First-principles data

formula, symmetry, case, method, result
MgRe2N4, P6_3/mmc, -, r2SCAN, shear modulus 56 GPa; Young's modulus 153 GPa
Mg4Se3Br2, Fdd2, Li on the Mg site, "the study of a defect (r²SCAN+rVV10, against HSE06's band edges, with one trapped carrier's self-interaction removed)", "defect's formation energy in mid-gap, under the growth that favours it -0.12 eV"
BiMo2O7(O3), P2_1/m, (10-1) facet, r²SCAN+rVV10, semilocal electron affinity 5.53 eV; semilocal ionisation energy 7.16 eV
Zr2Ir6B, Fm-3m, (111) facet, r2SCAN, surface energy 2.56 J/m²
InTe3, P4/nmm, -, r²SCAN+rVV10, density 6.62 g/cm³; energy above competing phases 82 meV/atom; cohesive energy 2.73 eV/atom; states at Fermi level 0.26 per eV per atom
FeTi6N4, Cmcm, -, HSE06, calculated band gap 0.00 eV
Ni7MnO8, Fm-3m, -, r²SCAN+U, shear modulus 102 GPa; Young's modulus 262 GPa
ScRhTe, F-43m, -, HSE06, calculated least direct gap 0.99 eV; calculated band gap with spin-orbit coupling 0.91 eV
Sc4ZrN4, C2/m, interstitial H, revTPSS, change of the cell's net moment with one H atom added 0.00 μB
V2Mo2O11, R-3m, -, r²SCAN+rVV10, magnetic moment 0.00 μB per atom
Y8AgIn7O24, P-1, (210) surface, r2SCAN, surface energy 1.20 J/m²
Cs4GeO4, C2/c, -, HSE06, calculated band gap 4.08 eV
ErMgNi, P-62m, -, r2SCAN, density 7.17 g/cm³; energy above competing phases 54 meV/atom; states at Fermi level 0.82 per eV per atom
Zn3N2, R-3m, -, r2SCAN, shear modulus 35 GPa; Young's modulus 96 GPa
La2SiO5, P2_1/c, -, "PBEsol ΔSCF, scaled to measurement", estimated energy of Ce³⁺'s lowest 4f-5d absorption 3.54 eV
Gd7GaNbV7O32, Cm, -, HSE06, density 5.48 g/cm³; energy above competing phases 58 meV/atom